Simulation summary

Calculations on TaTlF6 in #166 with DFT-LDA yield a ΔH_f of -3.25 eV atom⁻¹. With TPSSh, we obtain for InGeCrF6 in P3 (-1.5% uniaxial strain along [11-20]) a maximum site-projected spin moment of 2.845 μB. Calculations on ordered Hf0.5Zr0.5Si2C3 in #8 with PET-MAD-S 1.6 (machine-learned potential) yield a V/N of 12.0 Å³ per atom. With r²SCAN, we obtain for CoK2F2Br2 in #12 (+1% biaxial strain in the (001) plane) a V/N of 22.8 Å³ per atom. With vdW-DF3-opt1, we obtain for SnNi3Ca2 in #166 a mean density of states in a window of roughly ±0.2 eV centred on E_F of 0.594 states/eV per atom. With r2SCAN+SOC, we obtain for In2RhIr in #47 a theoretical band-gap energy of 0.00 eV. With GGA-PBEsol, we obtain for PbSnMo in #46 a mean density of states in a window of roughly ±0.4 eV centred on E_F of 0.550 states/eV per atom, a Voigt–Reuss–Hill shear modulus of 73.85 GPa, a Young's modulus (Voigt–Reuss–Hill average) of 183.4 GPa, a largest normal-mode wavenumber at the simulation cell's Brillouin-zone center of 203.8 cm-1, a ΔH_mix relative to MoSn2 (I4/mcm) and MoPb2 (I4/mcm) of 13.10 meV/atom and a ν (Hill average) of 0.242. Calculations on Sn2VS3Se3 in #146 (+2.4% biaxial strain in the (0001) plane, other dimensions held) with MS-PBEl yield a mean density of states in a window of roughly ±0.2 eV centred on E_F of 0.284 states/eV per atom. With GGA-PBEsol, we obtain for BeCdGe2P4 in I-4 a harmonic mean of the directional hole effective masses of 0.223 m_e, a Voigt–Reuss–Hill shear modulus of 48.10 GPa, a Young's modulus (Voigt–Reuss–Hill average) of 120.4 GPa, an elastic tensor component C11 of 124.9 GPa and an elastic tensor component C12 of 57.67 GPa. With OFR2, we obtain for methane (CH4) in #15 (at 4 GPa) a theoretical band-gap energy of 8.18 eV. With GW (G0W0 from LDA), we obtain for GeSi2 in #164 (+3% biaxial strain in the (0001) plane) a theoretical smallest direct gap of 0.800 eV. With r²SCAN, we obtain for HgTiHf in #129 a ΔH_f of -0.01 eV atom⁻¹. With optB86b-vdW, we obtain for zirconium digermanide (ZrGe2) in #70 a V/N of 18.0 Å³ per atom. Measurements on ZrGe2 (Cmcm) find a volume of 17.78 Å³/atom (diffraction). Calculations on Bi2AuAgCaBa in #12 with PET-OMat-S (machine-learned potential) yield a bulk elastic modulus of 38 GPa. Calculations on Cu4BaSb2 in #65 with r²SCAN yield a V/N of 21.3 Å³ per atom. With r2SCAN+SOC, we obtain for gamma-TaNO (+1.2% biaxial strain in the (100) plane) a V/N of 13.6 Å³ per atom. When unstrained TaNO (C2/m) is measured, the volume is 13.51 Å³/atom (diffraction). With PET-OMat-S (machine-learned potential), we obtain for TiPd2Cu in I4/mmm a Voigt–Reuss–Hill shear modulus of 69.87 GPa, a Young's modulus (Voigt–Reuss–Hill average) of 182.6 GPa, an elastic tensor component C11 of 207.9 GPa, an elastic tensor component C12 of 136.2 GPa, an elastic tensor component C13 of 126.3 GPa and an elastic tensor component C33 of 224.5 GPa. Calculations on CuIr2Ta in #139 with GGA-PBEsol yield an elastic tensor component C13 of 259.6 GPa, an elastic tensor component C33 of 388.9 GPa, an elastic tensor component C44 of 156.1 GPa, a ν (Hill average) of 0.323, a longitudinal acoustic velocity (polycrystalline average) of 4.941 km s⁻¹ and a transverse elastic wave velocity in the polycrystal of 2.526 km s⁻¹. Calculations on GaIn2Sb3 in #36 with r²SCAN (remark: without LO-TO splitting) yield a highest optical phonon frequency at Γ of 209 cm-1. Calculations on Sn2ZrS2Se4 in #156 with MS2 yield a theoretical band-gap energy of 0.82 eV. Calculations on indium sulfide (In2S3) in #12 with MACE-MPA-0+D3(BJ) (machine-learned potential) yield a V/N of 26.7 Å³ per atom. When In2S3 (R-3c) is measured, the volume is 21.83 Å³/atom (diffraction). Calculations on Ru3As7P5 in #1 (+1% uniaxial strain along [010]) with r²SCAN yield a V/N of 17.7 Å³ per atom. With rigid-ion Morse (force field), we obtain for SnTi2CaSrO8 in #8 a largest normal-mode wavenumber at the simulation cell's Brillouin-zone center of 790.6 cm-1. Calculations on Pt2CsSe3 in #166 with HSE yield a theoretical band-gap energy of 1.78 eV.